DFT results

| crystal | symmetry | method | remark | result | experiment |
|---|---|---|---|---|---|
| tetragonal SrSnP | P4/nmm | r2SCAN+rVV10 | metallic, and in good metals electrons carry most of the heat | r²SCAN Wiedemann-Franz electronic thermal conductivity κ<sub>el</sub> at room temperature 16 W/m-K; K/μ 1.81; longitudinal elastic wave velocity (v<sub>l</sub>) 4.21 km s⁻¹; transverse acoustic velocity 2.37 km s⁻¹; average sound velocity 2.64 km s⁻¹; Debye temp. 258 K; minimum lattice thermal conductivity 0.54 W/m-K | Debye temperature 246 K (tetragonal CaGaN type, single crystal, calorimetric, relaxation calorimetry) |
| trigonal AgZn<sub>7</sub>Al<sub>4</sub> | P-3m1 | r2SCAN | metallic, and in good metals electrons carry most of the heat | Wiedemann–Franz electronic thermal conductivity at room temperature 92 W/m-K; K/μ 2.50; longitudinal elastic wave velocity (v<sub>l</sub>) 4.76 km s⁻¹; transverse acoustic velocity 2.43 km s⁻¹; average sound velocity 2.72 km s⁻¹; Debye temp. 327 K; minimum lattice thermal conductivity 0.87 W/m-K | - |
| hexagonal Mg<sub>3</sub>PtAl<sub>3</sub>Si<sub>2</sub> | P-62m | r2SCAN | metallic, and in good metals electrons carry most of the heat | Wiedemann–Franz electronic thermal conductivity at room temperature 62 W/m-K; K/μ 1.82; longitudinal elastic wave velocity (v<sub>l</sub>) 6.12 km s⁻¹; transverse acoustic velocity 3.45 km s⁻¹; average sound velocity 3.83 km s⁻¹; Debye temp. 443 K; minimum lattice thermal conductivity 1.1 W/m-K | - |
| monoclinic WMo<sub>4</sub> | C2/m | r2SCAN | metallic, and in good metals electrons carry most of the heat | Wiedemann–Franz electronic thermal conductivity at room temperature 130 W/m-K; K/μ 2.12; longitudinal elastic wave velocity (v<sub>l</sub>) 6.19 km s⁻¹; transverse acoustic velocity 3.33 km s⁻¹; average sound velocity 3.72 km s⁻¹; Debye temp. 442 K; minimum lattice thermal conductivity 1.1 W/m-K | - |